DFT results

| formula | system | functional | result | experimental value |
|---|---|---|---|---|
| gallium-I | (010) surface plane, d_slab = 11.6 Å | MS2 | E_vac − E_F 4.44 eV | Ga (Cmce): work function = 4.16 eV (mean of literature values, surface cleanliness less certain) |
| rhombohedral chromium tribromide | 2D slab, 2L | LDA | computed VBM–CBM gap 1.23 eV | bulk CrBr3 (R-3): optical gap = 1.48 eV (1.6 K, photoluminescence) |